DFT results

## NaIn₂I₃ [Immm]
DFT-PBEsol results
atomic volume: 37.6 Å3/atom

## VRu₂Hg [Fm3̄m], P = 10 GPa
MS2 results
atomic volume: 14.3 Å3/atom

## TiZn₃ [P6₃/mmc]
DFT (r2SCAN) results
atomic volume: 14.4 Å3/atom
measured: TiZn3 (Pm-3m): volume 15.20 Å³/atom (diffraction)

## VCoAs [P4/nmm]
DFT-PBEsol results
atomic volume: 12.8 Å3/atom

## ordered Mg₀.₄Zn₀.₆S [I4̄m2]
DFT (r2SCAN) results
atomic volume: 20.8 Å3/atom

## magnesium orthotitanate [P3̄m1]
hybrid DFT (HSE06) results
atomic volume: 11.3 Å3/atom

## Cs₂TaOBrCl₄ [I4mm]
SevenNet-l3i5 (machine-learned potential) results
atomic volume: 34.0 Å3/atom

## CsInO₂ [R3m]
DFT (r2SCAN) results
atomic volume: 17.2 Å3/atom

## ordered NbAs₀.₅P₀.₅ [Pmc2₁]
r²SCAN+SOC results
atomic volume: 17.3 Å3/atom

## Mg₂NiCu [Fm3̄m]
DFT-PBEsol results
atomic volume: 14.3 Å3/atom

## ordered Hg₀.₅Cd₀.₅Se₀.₅Te₀.₂₅S₀.₂₅ [P1]
DFT (r2SCAN) results
atomic volume: 29.7 Å3/atom

## AgGeNO [Pmc2₁]
DFT (r2SCAN) results
atomic volume: 14.9 Å3/atom

## K₂TiCl₂I₄ [C2/m]
DFT-PBEsol results
atomic volume: 33.9 Å3/atom

## TaCu₂In [Fm3̄m], (110)-plane biaxial strain: +1%
DFT-PBEsol results
atomic volume: 15.2 Å3/atom

## K₂HfCl₂I₄ [C2/m], +1.2% [001] uniaxial strain
DFT (r2SCAN) results
atomic volume: 37.9 Å3/atom

## CeIrCoO₆ [P312]
hybrid DFT (HSE06) results
atomic volume: 11.7 Å3/atom

## Fr₂AsOCl₃F₂ [Cm]
DFT-PBEsol results
atomic volume: 27.0 Å3/atom

## Cs₂Pd₂CoS₄ [Fmmm]
r²SCAN+rVV10 results
atomic volume: 25.4 Å3/atom

## indium antimonate [P2₁/c]
hybrid DFT (HSE06) results
atomic volume: 12.2 Å3/atom

## CaSi₃Ge [Fmm2]
DFT-PBEsol results
atomic volume: 18.9 Å3/atom

## Zr2InN [R-3m]
hybrid DFT (HSE06) results
atomic volume: 17.3 Å3/atom

## AuSn [I4/mmm]
DFT (r2SCAN) results
atomic volume: 23.0 Å3/atom
measured: AuSn (P63/mmc): volume 22.35 Å³/atom (diffraction)

## K₄OBr₂ [I4/mmm]
DFT (r2SCAN) results
atomic volume: 31.3 Å3/atom
measured: volume 31.25 Å³/atom (diffraction)

## PtAl₇ [P2/m]
EAM (force field) results
atomic volume: 15.9 Å3/atom

## MnSnF₆ [R3̄]
DFT (r2SCAN) results
remark: not the ground state; doubtful: two programs disagree under PBEsol
atomic volume: 14.5 Å3/atom
measured: volume 14.93 Å³/atom (diffraction)

## Al4Sn [I4/m]
DFT (r2SCAN) results
atomic volume: 18.2 Å3/atom

## BaAg3Pb [Fmm2]
optPBE-vdW results
atomic volume: 28.1 Å3/atom

## BeZnGe₂As₄ [I4̄2m]
DFT-PBEsol results
atomic volume: 20.9 Å3/atom

## ordered InP₀.₅As₀.₂₅Sb₀.₂₅ [P3m1], (0001)-plane biaxial strain: -2%
GFN1-xTB (tight binding) results
atomic volume: 28.0 Å3/atom

## BaCa5Sr2Ta4O18 [P-6]
MACE-MPA-0 (machine-learned potential) results
atomic volume: 15.5 Å3/atom

## Cu₄S₃O [I4̄2m], P = 2.5 GPa
PET-MAD-S 1.6 (machine-learned potential) results
atomic volume: 15.1 Å3/atom

## trigonal Se [P3121], -0.75% biaxial strain in the (10-10) plane
rVV10 results
atomic volume: 26.6 Å3/atom
measured: unstrained Se (P3221): volume 27.10 Å³/atom (diffraction)